Simulation summary

Compound	Space group	System	Method	Remark	Result	experiment
NbW3Se8	Imm2	at 2 GPa	GFN1-xTB (tight binding)	-	DOS within ~0.4 eV of EF 0.302 states/eV per atom	-
trigonal Ti4S3Se5	P3m1, #156	-	DFT-PBEsol	-	DOS within ~0.4 eV of EF 0.304 states/eV per atom	-
monoclinic Sn2Ge3Si3	Cm, #8	-2.4% uniaxial strain along [100]	DFT-r2SCAN	-	DOS within ~0.4 eV of EF 0.042 states/eV per atom	-
orthorhombic Ag3CuIn8	C222, #21	-4.5% biaxial strain in the (001) plane	PBE+D3(BJ)	doubtful	DOS within ~0.4 eV of EF 0.347 states/eV per atom	-
hexagonal Zr3AlC2	P6_3/mmc, #194	on the lattice of Nb3AlC2	DFT-PBE	-	DOS within ~0.4 eV of EF 0.378 states/eV per atom	-
monoclinic Ru3AuAlB7	Pm, #6	+2% biaxial strain in the (001) plane	WC	-	DOS within ~0.4 eV of EF 0.298 states/eV per atom	-
Pb3SnNb2O9	P4/mmm	-	DFT-r2SCAN	-	DOS within ~0.4 eV of EF 0.283 states/eV per atom	-
hexagonal HfTi3AlN3	P-6m2, #187	+1% uniaxial strain along [11-20]	rSCAN	-	DOS within ~0.4 eV of EF 0.279 states/eV per atom	-
trigonal Sn3Si3C4Ge2	P3m1, #156	-4.5% uniaxial strain along [1-100], other dimensions held	rev-vdW-DF2	-	DOS within ~0.4 eV of EF 0.156 states/eV per atom; total energy per atom referenced to zero strain 20.06 meV/atom; stress along the uniaxial loading direction (positive for tension) -8.264 GPa	-
tetragonal AuGaTe2	I4/mcm, #140	on the lattice of InGaTe2	DFT (LDA)	-	DOS within ~0.4 eV of EF 0.892 states/eV per atom	-
monoclinic RuMn3O8	Pm, #6	+0.8% uniaxial strain along [100]	DFT-PBEsol	not the ground state; doubtful	DOS within ~0.4 eV of EF 0.257 states/eV per atom; DOS spin polarization near EF 32.85 %; highest spin magnetic moment among all atomic sites 2.458 μB	-
tetragonal MnFePtNi9	P4mm, #99	-2.4% biaxial strain in the (110) plane	DFT-r2SCAN	-	DOS within ~0.4 eV of EF 0.805 states/eV per atom; DOS spin polarization near EF -55.91 %; highest spin magnetic moment among all atomic sites 3.538 μB	-
hexagonal ZrMn6Al3As3	P-6m2, #187	+4.5% biaxial strain in the (0001) plane, other dimensions held	SCAN	-	DOS within ~0.4 eV of EF 0.465 states/eV per atom; DOS spin polarization near EF -17.58 %; highest spin magnetic moment among all atomic sites 2.584 μB	-
hexagonal SrAlSn	P6_3/mmc, #194	-	DFT-r2SCAN	-	DOS within ~0.4 eV of EF 0.213 states/eV per atom	-
orthorhombic SrRuO3	Pnma, #62	+1.5% shear strain between [010] and [001]	DFT-PBEsol	-	DOS within ~0.4 eV of EF 0.496 states/eV per atom; DOS spin polarization near EF -26.50 %; highest spin magnetic moment among all atomic sites 1.023 μB; total energy per atom referenced to zero strain 0.594 meV/atom; shear stress 1.052 GPa	unstrained SrRuO3 (Pnma): ordered moment 1.4 μB (for Ru, neutron powder diffraction)
monoclinic CoPtAl2	P2/m, #10	+2.25% shear strain between [100] and [010]	DFT-PBE	-	DOS within ~0.4 eV of EF 0.426 states/eV per atom	-
trigonal W3NbS5Se3	P3m1, #156	-	DFT-r2SCAN	-	DOS within ~0.4 eV of EF 0.202 states/eV per atom	-
monoclinic WReS2Se2	Pm, #6	-	PBE+D3(BJ)	-	DOS within ~0.4 eV of EF 0.384 states/eV per atom	-
trigonal Mo4S5SeTe2	P3m1, #156	at 2 GPa	PBE+D3(BJ)	-	DOS within ~0.4 eV of EF 0.115 states/eV per atom	-
tetragonal MnFe3Ni12	P4/mmm, #123	+1.6% biaxial strain in the (001) plane	DFT-r2SCAN	-	DOS within ~0.4 eV of EF 0.536 states/eV per atom; DOS spin polarization near EF -45.14 %; highest spin magnetic moment among all atomic sites 3.552 μB	-
orthorhombic ZrNbO4	P2_12_12, #18	on the lattice of ZrTiO4	DFT-r2SCAN	doubtful: a missing or small moment may come from starting with too little spin, or none	DOS within ~0.4 eV of EF 0.503 states/eV per atom	-
monoclinic Hf2TiN3	P2/m, #10	-	DFT-PBEsol	-	DOS within ~0.4 eV of EF 0.362 states/eV per atom	-
hexagonal MnB2	P6/mmm, #191	-	DFT-r2SCAN	-	DOS within ~0.4 eV of EF 0.105 states/eV per atom; highest spin magnetic moment among all atomic sites 2.958 μB	ordered moment 2.6 μB (for Mn, 77 K)
VCo2NiSi2	P21/m	-	SCAN	-	DOS within ~0.4 eV of EF 0.736 states/eV per atom	-
tetragonal Sn	P4/nmm, #129	-	DFT-PBEsol	doubtful: this method may have relaxed the cell to another structure than the given one	DOS within ~0.4 eV of EF 0.528 states/eV per atom	-
hexagonal ZrCo6Ge6	P6/mmm, #191	+6.75% shear strain between [0001] and [1-100]	PW91	-	DOS within ~0.4 eV of EF 0.764 states/eV per atom	-
monoclinic HfTaNb5N7	Cm, #8	-	DFT-PBEsol	-	DOS within ~0.4 eV of EF 0.348 states/eV per atom	-
ZrTa5C6	P-3m1	-3% biaxial strain in the (0001) plane, other dimensions held	DFT-PBE	-	DOS within ~0.4 eV of EF 0.288 states/eV per atom; total energy per atom referenced to zero strain 50.73 meV/atom; mean biaxial stress (tension positive) -25.10 GPa	-
NbSn2	Fddd	-1.2% uniaxial strain along [001]	DFT-PBEsol	-	DOS within ~0.4 eV of EF 0.519 states/eV per atom; total energy per atom referenced to zero strain 1.643 meV/atom; stress along the uniaxial loading direction (positive for tension) -1.959 GPa	-
hexagonal LiCo6B4	P-6m2, #187	on the lattice of LiCo6P4	DFT-PBEsol	doubtful: a control may not isolate what it is meant to, or may not be quite as described	DOS within ~0.4 eV of EF 1.104 states/eV per atom	-
Li2Pd3SeO8	R-3m	on the lattice of Li2Pd3TeO8	DFT-PBE	-	DOS within ~0.4 eV of EF 0.454 states/eV per atom	-
monoclinic Mo3ReS5Se3	Pm, #6	-	GFN1-xTB (tight binding)	doubtful: it relaxed to a cell whose proportions differ from the given one's by over 8%	DOS within ~0.4 eV of EF 0.290 states/eV per atom; polycrystalline shear modulus in the Voigt-Reuss-Hill approximation 18.36 GPa; E_Hill 48.47 GPa; ν_VRH 0.320	-